Q: What does PET-OMat-S (machine-learned potential) give for Fe6CoPt (P4/mmm)?
A: The atomic volume is 12.3 Å³ per atom.

Task: estimate the MEAM (force field) result for Al₂NiCo (Cmmm) (biaxially strained by -0.5% in the (001) plane) (remark: doubtful: it relaxed to a cell whose proportions differ from the given one's by over 8%).
Answer: elastic strain energy 0.424 meV/atom and ⟨σ∥⟩ (tension positive) -1.172 GPa

Task: estimate the DFT (r2SCAN) result for sodium ferrite (C2/m) (+2% [001] uniaxial strain).
Answer: atomic volume 10.6 Å³ per atom
Experimentally, unstrained NaFeO2 (Pna21) has a volume of 13.60 Å³/atom (diffraction).

Task: estimate the WC result for Ag₃Co (Pmm2) (+3% [100] uniaxial strain) (remark: doubtful).
Answer: avg. Fermi velocity vF 2.447 10⁵ m/s

Q: What does HSE06@PBE give for gold(I) bromide (P4₂/ncm)?
A: The computed E_gap is 2.37 eV.

Q: What does optB88-vdW give for zinc blende gallium nitride (F-43m)?
A: The G_VRH is 94.56 GPa, the isotropic Young's modulus in the Voigt–Reuss–Hill (VRH) scheme is 237.1 GPa, the C11 is 233.2 GPa, the C12 is 123.9 GPa and the C44 is 136.5 GPa.
As measured, it has a C11 of 285 GPa (4.7 K, picosecond acoustics). As measured, GaN (F-43m) has a Young's modulus of 293 GPa (film, Berkovich nanoindentation), a C12 of 149 GPa (film, 515 nm, 295 K, surface Brillouin scattering) and a C44 of 157.7 GPa (film, 515 nm, 295 K, surface Brillouin scattering). As measured, GaN (P63mc) has a shear modulus of 123 GPa (isotropic average of measured elastic constants).

Task: estimate the SevenNet-l3i5 (machine-learned potential) result for rock salt zirconium nitride.
Answer: longitudinal wave velocity of the polycrystalline aggregate 7.514 km s⁻¹, transverse acoustic velocity vT in polycrystalline form 4.123 km s⁻¹ and ΘD (elastic) 593.1 K
As measured, it has a Debye temperature of 515 K (B1, calorimetric, computed per mole of metal atoms, not per mole of all atoms, low-temperature specific heat).

Q: What does HSE06@PBE give for a sheet of In4Se3S (+1.6% biaxial strain in its plane)?
A: The computed E_gap is 1.97 eV.

Task: estimate the DFT (PBE) result for SnAgLi₂ (F-43m).
Answer: DOS within ~0.2 eV of EF 0.257 states/eV per atom and avg. Fermi velocity vF 10.33 10⁵ m/s

Q: What does PET-MAD-S 1.6 (machine-learned potential) give for CuAl3 (Pm-3m) (remark: without LO-TO splitting)?
A: The highest Γ-point phonon frequency is 364 1/cm.

Task: estimate the DFT (PBE) result for Cu₂AgNi (R3m) (-2% [0001] uniaxial strain).
Answer: atomic volume 13.1 Å³ per atom

Q: What does HSE06@PBE give for rubidium tetrafluoroaluminate (P4/mmm)?
A: The computed minimum vertical band gap is 9.822 eV.